Fe$_4$HfY (F$\bar{4}$3m); r2SCAN; max. atomic moment 2.53 μB; saturation magnetic polarisation J$_s$ 0.88 T; unsigned degree of spin polarisation at E$_F$ 0.0 %; lowest energy among non-FM spin configurations, referenced to FM 126 meV per magnetic atom
ZnNiGe2O6 (C2/c); r²SCAN+U; max. atomic moment 1.71 μB; saturation magnetic polarisation J$_s$ 0.00 T; lowest energy among non-FM spin configurations, referenced to FM -2 meV per magnetic atom
GdO$_2$H$_2$Br (P2$_1$/m); r²SCAN+rVV10; max. atomic moment 6.89 μB; saturation magnetic polarisation J$_s$ 0.00 T; lowest energy among non-FM spin configurations, referenced to FM -1 meV per magnetic atom
AlCoSi (I4/mmm); r2SCAN (remark: the magnetic order is undecided); max. atomic moment 0.62 μB; saturation magnetic polarisation J$_s$ 0.00 T; unsigned degree of spin polarisation at E$_F$ 0.0 %; lowest energy among non-FM spin configurations, referenced to FM -2 meV per magnetic atom
CuCaF$_4$ (I4/mcm); r²SCAN+rVV10; max. atomic moment 0.77 μB; saturation magnetic polarisation J$_s$ 0.00 T; lowest energy among non-FM spin configurations, referenced to FM -2 meV per magnetic atom
EuBa$_3$Te$_4$ (Pm$\bar{3}$m); PBE; max. atomic moment 6.94 μB; saturation magnetic polarisation J$_s$ 0.00 T; lowest energy among non-FM spin configurations, referenced to FM -1 meV per magnetic atom
Ta$_2$TiO$_6$ (P4$_2$/mnm); r2SCAN; max. atomic moment 0.90 μB; saturation magnetic polarisation J$_s$ 0.00 T; lowest energy among non-FM spin configurations, referenced to FM -30 meV per magnetic atom
MgGaCrS4 (Imma); r2SCAN; max. atomic moment 2.76 μB; saturation magnetic polarisation J$_s$ 0.00 T; lowest energy among non-FM spin configurations, referenced to FM -10 meV per magnetic atom
GaCo$_2$Fe$_2$ (R$\bar{3}$m); r2SCAN; max. atomic moment 2.87 μB; saturation magnetic polarisation J$_s$ 1.74 T; unsigned degree of spin polarisation at E$_F$ 39 %; lowest energy among non-FM spin configurations, referenced to FM 155 meV per magnetic atom
Cr$_3$YB$_4$S$_{12}$ (R32); PBE; max. atomic moment 2.52 μB; saturation magnetic polarisation J$_s$ 0.00 T; lowest energy among non-FM spin configurations, referenced to FM -10 meV per magnetic atom
ordered MnI$_{1.5}$Cl$_{0.5}$ (C2); r²SCAN+U; max. atomic moment 4.33 μB; saturation magnetic polarisation J$_s$ 0.00 T; lowest energy among non-FM spin configurations, referenced to FM -32 meV per magnetic atom
V$_2$LiO$_5$ (Cm); r²SCAN+U; max. atomic moment 0.65 μB; saturation magnetic polarisation J$_s$ 0.12 T; lowest energy among non-FM spin configurations, referenced to FM 457 meV per magnetic atom
sodium ferrite (Fd$\bar{3}$m); r2SCAN; max. atomic moment 3.41 μB; saturation magnetic polarisation J$_s$ 0.00 T; lowest energy among non-FM spin configurations, referenced to FM -598.6 meV per magnetic atom; vs experimental value: NaFeO2 (R-3m): saturation moment per atom = 1.25 μB (in a saturating field, pulsed-field magnetization to 25 T); NaFeO2 (β, Pna21): ordered moment = 4.2 μB (for Fe, 290 K)
NbTc₂Ga (Fm-3m); r2SCAN (remark: the magnetic order is undecided); max. atomic moment 0.41 μB; saturation magnetic polarisation J$_s$ 0.16 T; unsigned degree of spin polarisation at E$_F$ 7 %; lowest energy among non-FM spin configurations, referenced to FM 4 meV per magnetic atom
beta-NiB$_4$O$_7$; r2SCAN (remark: the magnetic order is undecided); max. atomic moment 1.66 μB; saturation magnetic polarisation J$_s$ 0.00 T; lowest energy among non-FM spin configurations, referenced to FM 0.0 meV per magnetic atom
tetragonal trirutile Ta$_2$CrO$_6$; PBE; max. atomic moment 2.68 μB; saturation magnetic polarisation J$_s$ 0.00 T; unsigned degree of spin polarisation at E$_F$ 0.0 %; lowest energy among non-FM spin configurations, referenced to FM -27 meV per magnetic atom
lithium nitridoferrate(III) (Cm); r2SCAN; max. atomic moment 3.14 μB; saturation magnetic polarisation J$_s$ 0.00 T; lowest energy among non-FM spin configurations, referenced to FM -581.7 meV per magnetic atom
rhenium oxide trichloride (C2/m); r²SCAN+rVV10; max. atomic moment 0.75 μB; saturation magnetic polarisation J$_s$ 0.00 T; unsigned degree of spin polarisation at E$_F$ 0.0 %; lowest energy among non-FM spin configurations, referenced to FM -15 meV per magnetic atom
Eu$_6$N$_3$Br$_2$F (P$\bar{3}$m1); r2SCAN (remark: the magnetic order is undecided); max. atomic moment 6.67 μB; saturation magnetic polarisation J$_s$ 1.97 T; unsigned degree of spin polarisation at E$_F$ 100 %; lowest energy among non-FM spin configurations, referenced to FM 0.0 meV per magnetic atom
Co4Be3 (R-3); r2SCAN; max. atomic moment 2.14 μB; saturation magnetic polarisation J$_s$ 0.70 T; unsigned degree of spin polarisation at E$_F$ 77 %; lowest energy among non-FM spin configurations, referenced to FM 133 meV per magnetic atom
FeLi$_2$GeO$_4$ (Pmn2$_1$); r²SCAN+U; max. atomic moment 3.33 μB; saturation magnetic polarisation J$_s$ 0.00 T; lowest energy among non-FM spin configurations, referenced to FM -4 meV per magnetic atom
GdLaSb (I4/mmm); r2SCAN; max. atomic moment 7.68 μB; saturation magnetic polarisation J$_s$ 1.10 T; unsigned degree of spin polarisation at E$_F$ 1 %; lowest energy among non-FM spin configurations, referenced to FM 49 meV per magnetic atom
Na2NiF5 (C2/c); r²SCAN+U; max. atomic moment 0.91 μB; saturation magnetic polarisation J$_s$ 0.00 T; lowest energy among non-FM spin configurations, referenced to FM -25 meV per magnetic atom
Co$_2$HfSc$_2$ (I4/mmm); PBE; max. atomic moment 0.85 μB; saturation magnetic polarisation J$_s$ 0.00 T; unsigned degree of spin polarisation at E$_F$ 0.0 %; lowest energy among non-FM spin configurations, referenced to FM -8 meV per magnetic atom